With r2SCAN, we obtain for ZnAc2GeO6 (Fm-3m) a formation energy of -2.8 eV/atom. As measured, BaMg(CO3)2 (R32) has a volume of 12.19 Å³/atom (diffraction). Calculations on BaMg(CO3)2 (R-3c) with r2SCAN yield a volume of 12 Å³/atom. With r²SCAN, we obtain for Ge, doped with 10^20.7 cm⁻³ Ga, grown at 720 °C (remark: in holes, at the solubility limit) a log10 of the doping limit per cm³ of 20.83. With HSE06, we obtain for Al2ZnSb2I2 (P-4m2) a theoretical least direct gap of 1.20 eV. Calculations on BeCdF4 (I41/amd) with r2SCAN yield a formation energy of -3.0 eV/atom. Calculations on Ir3Si (I4/mcm) with r2SCAN yield a magnetic moment of 0.0 μB/atom. Measurements on BaF2 (Fm-3m) find a formation enthalpy of -1207.1 kJ/mol (298 K). With r2SCAN, we obtain for orthorhombic barium fluoride (Pnma) a formation energy of -4.2 eV/atom. Calculations on Pb2ZnB2O6 (R-3) with HSE06 yield a theoretical least direct gap of 4.36 eV. With r²SCAN+rVV10 with independent particles and HSE06's gap, where absorption reaches 1 per μm, we obtain for gallium orthoarsenate (P-421m) (gap: HSE06, wavelength: 589, thickness: 500) a photon energy at which absorption reaches 1 per μm of 3.61 eV. With HSE06, we obtain for NaLaSe2 (R-3m) a theoretical least direct gap of 3.41 eV. With r2SCAN, we obtain for TiGeO4 (Pnc2) a hole self-trapping energy of 0.45 eV and a depth of the self-trapped hole's level of 1.46 eV. With r2SCAN, we obtain for RbTaO3 (Pm-3m) a formation energy of -2.8 eV/atom.